DFT results

Calculations on the neutral point defect Au_Sn in Au1 Pt6 Sn1 (P4/mmm) (supercell of 32 atoms) with r²SCAN yield a density of states within about 0.4 eV of the Fermi level of 0.857 states/eV per atom.
With PBE0, we obtain for Sb substituting for Ni in La2NiRuO6 (P21/c) (1 in 4) (remark: doubtful: the k-mesh, or the interpolation on it, may be too coarse) a computed gap between filled and empty levels of 0.609 eV.
Calculations on the point defect Bi_Sb in Hf10 Sb4 Sn1 V1 (C2) (sublattice concentration 1/8) with BEEF-vdW yield a substitution energy of 1.04 eV.
With WC, we obtain for a (001)-oriented slab of As1 Rh1 Te1 (slab thickness of about 12 Å) an electron affinity of 4.67 eV.
With SevenNet-l3i5 (machine-learned potential), we obtain for the point defect Si_P in tetragonal H6PNO4 (sublattice concentration 1/4) (remark: doubtful: it relaxed to a cell whose proportions differ from the given one's by over 8%) a substitution energy of 0.36 eV.
With vdW-DF-cx, we obtain for the (11-20) face of Hf2 N2 Zr1 (R3m) (9.6 Å thick layer) a work function of 2.92 eV.
With HSE03, we obtain for the (10-10) face of Sc8 Te1 (P-62m) (7.2 Å thick layer) (remark: doubtful: it includes the strain energy of another functional's geometry) a surface energy of 1.39 J/m².
With DFT-LDA, we obtain for the neutral point defect V_Br in Br2 I1 K1 (R-3m) (supercell of 28 atoms) a net spin moment of the cell of 1 μB and a largest spin moment on one atom of 0.568 μB.
With HSE, we obtain for the (11-20) surface of AgCuF6 (R-3) (7.9 Å film) a magnetic moment of 0.00 μB per atom.
With TPSS, we obtain for Mo3 Se4 Te2 (Cm) (remark: doubtful: it includes the strain energy of another functional's geometry) a formation energy of -0.52 eV per atom.
Calculations on Nb7 V1 (I4/mmm) with GGA-PBEsol yield a density of states within about 0.4 eV of the Fermi level of 1.427 states/eV per atom.
Calculations on the (001) face of Ni3 Pt4 Ta2 (C2/m) (7.5 Å thick layer) with SG4 yield a density of states within about 0.2 eV of the Fermi level of 0.988 states/eV per atom.
Calculations on Ni3Fe (P63/mmc) with r²SCAN+rVV10 yield a volume of 10.7 Å³ per atom. When Ni3Fe (Pm-3m) is measured, the volume is 11.14 Å³/atom (diffraction).
With HSE, we obtain for C3 Cs1 N3 Ni1 S3 (P21/c) a computed widest gap near the Fermi level of 3.334 eV, a computed gap between filled and empty levels of 3.334 eV and a largest spin moment on one atom of 1.702 μB.
Calculations on the (100) face of Au1 Pd4 Sn1 (C2/m) (16.7 Å thick layer) with HSE yield a computed band gap of 0.00 eV.
Calculations on Al2 In1 Mn1 S8 Zn2 (C2/m) with r²SCAN yield a density of 3.827 g/cm³, a mean distance to the nearest neighbour of 2.378 Å, a lattice constant a of 12.52 Å, a lattice constant b of 7.140 Å, a lattice constant c of 7.172 Å and a β of the conventional cell of 124.2 °.
With r²SCAN+D3(BJ), we obtain for a sheet of Ca2PbI6 (P-31m) (2 layers) a computed smallest direct gap of 3.853 eV.
With r²SCAN, we obtain for CoPd2GeSb7 (P1) a mean distance from Ge to its nearest neighbour of 2.381 Å.
Calculations on Mn4CoPd2Ni (I4/mmm) with r²SCAN yield a density of states within about 0.4 eV of the Fermi level of 0.274 states/eV per atom, a spin polarisation near the Fermi level of 7.01 % and a largest spin moment on one atom of 3.840 μB.
With GGA-PBEsol, we obtain for Ta2RuSi2 (C2/m) a density of states within about 0.4 eV of the Fermi level of 0.465 states/eV per atom.
With GGA-PBEsol, we obtain for the neutral point defect Ge_Nb in Ge1 Mn3 Nb2 (R-3m) (supercell of 24 atoms) a density of states within about 0.4 eV of the Fermi level of 1.059 states/eV per atom, a spin polarisation near the Fermi level of 40.81 % and a largest spin moment on one atom of 1.039 μB.
Calculations on the (100) face of Ga1 La2 Ni2 (Cmmm) (9.8 Å thick layer) with r²SCAN yield a mean distance to the nearest neighbour of 2.620 Å, a distance between the film's outermost nuclei of 7.901 Å and a shortest distance between two atoms of 2.457 Å.
With HSE, we obtain for the point defect S_Se in Mn1 Nb3 Se6 (P6322) (sublattice concentration 1/24) a density of states within about 0.4 eV of the Fermi level of 0.303 states/eV per atom, a spin polarisation near the Fermi level of 40.82 %, a net spin moment of the cell of 17.22 μB and a largest spin moment on one atom of 4.500 μB.
With HSE, we obtain for the point defect Mo_Ta in Ir1 Si1 Ta1 (Pnma) (sublattice concentration 1/8) a density of states within about 0.4 eV of the Fermi level of 0.227 states/eV per atom.
With PBE0, we obtain for the point defect Ga_Zn in Au2 F8 Zn1 (P21/c) (sublattice concentration 1/4) a computed widest gap near the Fermi level of 3.389 eV, a net spin moment of the cell of 1 μB and a largest spin moment on one atom of 0.165 μB.
With GGA-PBEsol, we obtain for the (100) surface of Pd4Ge (Cmmm) (4.0 Å film) a surface energy of 1.51 J/m².
Calculations on the (11-20) face of Ag1 Cu3 Ni1 (R3m) (7.8 Å thick layer) with GGA-PBEsol yield a surface energy of 1.64 J/m².
With r²SCAN+D3(BJ), we obtain for the neutral point defect H_i in Al1 Cl1 S1 (P21/m) (supercell of 48 atoms) a net spin moment of the cell of 1 μB and a largest spin moment on one atom of 0.257 μB.
Calculations on Au substituting for Rh in A15 Cr3Rh (Pm-3n) (1 in 8) with AM05 yield a density of states within about 0.4 eV of the Fermi level of 1.402 states/eV per atom.
With GGA-PBEsol, we obtain for the point defect Br_S (site 1 of 2) in Cs2 Ni3 S4 (P63/mmc) (sublattice concentration 1/16) a substitution energy of 0.82 eV.
Calculations on the neutral point defect V_Ca in Ca1 Mg2 Pt1 (Pnma) (supercell of 32 atoms) with mBEEF yield a density of states within about 0.4 eV of the Fermi level of 0.466 states/eV per atom.
Calculations on the (110) face of Co1 Mo1 Ta2 (P4/mmm) (8.9 Å thick layer) with MACE-MPA-0 (machine-learned potential) yield a surface energy of 2.37 J/m².